Calculated properties

## cubic lithium iodide (LiI) (Fm-3m)
GW (G0W0@LDA) results
calculated VBM–CBM gap: 5.94 eV
measured: band gap 6.1 eV (NaCl structure)

## trigonal Pb3S2Se (P-3m1), -0.75% uniaxial strain along [0001]
PBEsol0 results
calculated VBM–CBM gap: 1.19 eV

## monoclinic ordered Ge0.5Si0.5O2 (P2), -0.5% uniaxial strain along [001]
HSE06@PBE results
calculated VBM–CBM gap: 6.37 eV

## Mo2Se3Te (P3m1), -3% biaxial strain in the (0001) plane, other dimensions held
PBE+D3(BJ) results
calculated VBM–CBM gap: 0.59 eV
measured: Mo2Se3Te (alloy, P63/mmc): optical gap 1.42 eV (1 layer, photoluminescence peak)

## monoclinic InSe (C2/m), +1.2% biaxial strain in the (001) plane
PBE+D3(BJ) results
calculated VBM–CBM gap: 0.34 eV
measured: unstrained InSe (phase not stated): band gap 1.3 eV (298 K, direct, bulk)

## cubic magnesium lead aluminum oxide (MgPbAl4O8) (F-43m)
PBE0@PBE results
calculated VBM–CBM gap: 3.92 eV

## tetragonal AsIn4PSb2 (I-4), -1.5% biaxial strain in the (001) plane
DFT (LDA) results
calculated VBM–CBM gap: 0.00 eV

## orthorhombic F8PTa (Cmmm)
PBE0@PBE results
calculated VBM–CBM gap: 4.70 eV

## cubic tin titanium oxide (SnTiO3) (Pm-3m), on the lattice of SnZrO3
DFT-PBE results
calculated VBM–CBM gap: 1.33 eV
measured: unstrained SnTiO3 (R-3): band gap 1.82 eV (powder, diffuse reflectance)

## Mo3Fe3Al2C2 (P-4m2), at 2 GPa
DFT-PBE results
calculated VBM–CBM gap: 0.00 eV

## orthorhombic strontium tin sulfide (Sr2SnS4) (Ama2), +2.4% biaxial strain in the (010) plane, other dimensions held
HSE06@PBE results
calculated VBM–CBM gap: 3.41 eV

## orthorhombic tantalum oxide (Ta2O5) (Pmmn), +2.25% biaxial strain in the (010) plane
DFT-PBE results
calculated VBM–CBM gap: 2.48 eV
measured: unstrained Ta2O5 (phase not stated): band gap 4.0 eV

## trigonal vanadium molybdenum carbide (VMoC) (P3m1), -1% biaxial strain in the (11-20) plane
rev-vdW-DF2 results
calculated VBM–CBM gap: 0.00 eV
measured: unstrained VMoC (hexagonal): band gap 0 eV (a metal, no gap)

## platinum thallium bismuth bromide (Pt4Tl2Bi3Br3), 2D sheet, on the lattice of Pt4Tl2Bi3I3
HSE06@PBE results
calculated VBM–CBM gap: 1.75 eV

## trigonal hafnium vanadium niobium sulfide (HfVNbS6) (P3m1), on the lattice of HfZrNbS6
PBE+D3(BJ) results
calculated VBM–CBM gap: 0.00 eV

## tetragonal lithium aluminum oxide (LiAlO2) (P41212)
DFT-PBE results
calculated VBM–CBM gap: 4.48 eV